Computed values

Sc2AuAg3 (P4mm) was studied in r2SCAN meta-GGA, where its mean atomic volume equals 18.5 Å³ per atom.
In the lab, SiO2 (Cc) shows a volume of 14.74 Å³/atom (diffraction). monoclinic SiO2 (Cc) was studied in MACE-MPA-0+D3(BJ) (machine-learned potential), where its mean atomic volume equals 14.9 Å³ per atom.
Experimentally, unstrained SrO (Fm-3m) has a volume of 17.18 Å³/atom (diffraction). NaCl-type SrO (-2.4% biaxial strain in the (110) plane) was studied in PBEsol+D3, where its mean atomic volume equals 16.1 Å³ per atom.
Experimentally, PdCu (Pm-3m) has a volume of 13.34 Å³/atom (diffraction). Within SCAN, hexagonal PdCu (P-6m2) is found to have a mean atomic volume of 13.3 Å³ per atom.
rhombohedral GeSb2SeTe3 (R3m) was studied in r2SCAN+rVV10, where its mean atomic volume equals 29.7 Å³ per atom.
Within N12, rhombohedral Zn2TiPbO6 (R3) is found to have a mean atomic volume of 11.1 Å³ per atom.
Within r2SCAN+rVV10, cubic CrTaF6 (Fm-3m) is found to have a mean atomic volume of 17.4 Å³ per atom.
Within OFR2, monoclinic Ga2Te3 (Cc) is found to have a mean atomic volume of 30.6 Å³ per atom.
Within PET-OMat-S (machine-learned potential), rhombohedral BeCd3Se4 (R3m) is found to have a mean atomic volume of 26.6 Å³ per atom.
Within DFT-LDA, tetragonal AuPdCuSn (I-4m2) is found to have a mean atomic volume of 15.6 Å³ per atom.
trigonal Rh3Ag2Sb (P-3m1) (-1.2% biaxial strain in the (0001) plane) was studied in r2SCAN meta-GGA, where its mean atomic volume equals 15.6 Å³ per atom.
As measured, RbScS2 (R-3m) has a volume of 23.98 Å³/atom (293 K, diffraction). hexagonal RbScS2 (P63/mmc) was studied in r2SCAN meta-GGA, where its mean atomic volume equals 24.3 Å³ per atom.
orthorhombic Cu2ZnZrS2Te2 (Fmm2) (at 4 GPa) was studied in HSE06 hybrid DFT, where its mean atomic volume equals 21.8 Å³ per atom.
Ba2AlBiO6 (Fm-3m) was studied in DFT (PBEsol), where its mean atomic volume equals 13.3 Å³ per atom.
Within N12, PdSnSb (F-43m) is found to have a mean atomic volume of 22.8 Å³ per atom.
trigonal MgLaAu2Zn2 (P-3m1) was studied in r2SCAN meta-GGA, where its mean atomic volume equals 20.5 Å³ per atom.
tetragonal Cd2SnPbBi4 (I-4) was studied in r2SCAN meta-GGA, where its mean atomic volume equals 39.1 Å³ per atom.
Within MACE-MPA-0 (machine-learned potential), rhombohedral Mg4ZnSe5 (R-3m) is found to have a mean atomic volume of 20.5 Å³ per atom.
rhombohedral LiYTe2 (R3m) was studied in HSE06+D3(BJ), where its mean atomic volume equals 34.1 Å³ per atom.
Experiment gives unstrained GaP (F-43m) a volume of 20.24 Å³/atom (diffraction). wurtzite GaP (P63mc) (+1.6% uniaxial strain along [11-20]) was studied in MS1, where its mean atomic volume equals 20.8 Å³ per atom.
monoclinic MgCuAl4 (C2/m) was studied in EAM (force field), where its mean atomic volume equals 16.6 Å³ per atom.
Within SevenNet-0 (machine-learned potential), monoclinic ScMo5 (C2/m) (+0.75% biaxial strain in the (001) plane) is found to have a mean atomic volume of 17.0 Å³ per atom.
As measured, MgTe (P63mc) has a volume of 32.42 Å³/atom (diffraction). tetragonal MgTe (P42/mnm) was studied in HSE06 hybrid DFT, where its mean atomic volume equals 35.2 Å³ per atom.
Within DFT-LDA, rhombohedral KPt2Se3 (R-3m) is found to have a mean atomic volume of 24.1 Å³ per atom.